Simulation summary

| compound | space group | case | functional | remark | volume per atom [A^3/atom] | observed |
|---|---|---|---|---|---|---|
| ordered Si0.4Ge0.6 | R3m | at p = 6 GPa | PET-OMAD-S (machine-learned potential) | - | 20.1 | - |
| NbAu2 | P6/mmm | -4.5% biaxial strain in the (11-20) plane | PET-MAD-S 1.6 (machine-learned potential) | - | 16.3 | unstrained NbAu2 (P6/mmm): volume 16.69 Å³/atom (diffraction) |
| Mo2GaC MAX phase | - | under uniaxial strain of -2.4% in the [0001] direction | MS0 | - | 13.1 | - |
| wurtzite ZnSe | P63mc | +3% uniaxial strain along [11-20] | Stillinger-Weber (force field) | - | 23.0 | unstrained ZnSe (P63mc): volume 22.39 Å³/atom (diffraction) |
| germanium diselenide | I-42d | at p = 4 GPa | PBEsol | - | 23.0 | - |
| Co2SbPO6 | Cmcm | - | PET-OMat-S (machine-learned potential) | not the ground state | 12.7 | - |
| HgTl2PbBr4 | C2/m | ε_biax = -1.5% in the (100) plane | SevenNet-l3i5 (machine-learned potential) | doubtful: it relaxed to a cell whose proportions differ from the given one's by over 8% | 38.0 | - |
| CsCuF4 | P4/mmm | - | SevenNet-0 (machine-learned potential) | - | 16.4 | - |
| Ba2IrPtIn4 | Amm2 | under uniaxial strain of +1% in the [010] direction | r2SCAN | - | 26.7 | - |
| BaLuP2O8 | P-3m1 | - | BEEF-vdW | - | 16.3 | - |
| CoAgCu3 | R3m | ε_biax = -2% in the (0001) plane | BEEF-vdW | - | 13.1 | - |
| Zr2TiCu3 | P4/mmm | - | r2SCAN | - | 16.3 | - |
| TiNi3 | Pmmn | at 5 GPa | r2SCAN | - | 11.2 | TiNi3 (P63/mmc) at ambient pressure: volume 11.67 Å³/atom (diffraction) |
| In4GaN5 | I4/m | -0.8% uniaxial strain along [100] | PBEsol | - | 11.9 | - |
| Ni3PdPt4Pb4 | I4mm | ε_biax = -1.5% in the (100) plane | r2SCAN | - | 17.6 | - |
| scandium oxybromide | C2/m | - | LDA | - | 18.6 | ScOBr (Pmmn): volume 20.36 Å³/atom (293 K, diffraction) |